Simulation summary

Crystal	Space group	expt.	Method	V/N [Å3/atom]
wolfram	Pm-3n	volume 16.42 Å³/atom (diffraction)	DFT (PBEsol)	16.0
BaPt$_{3}$	R-3m	-	PET-OMat-S (machine-learned potential)	25.3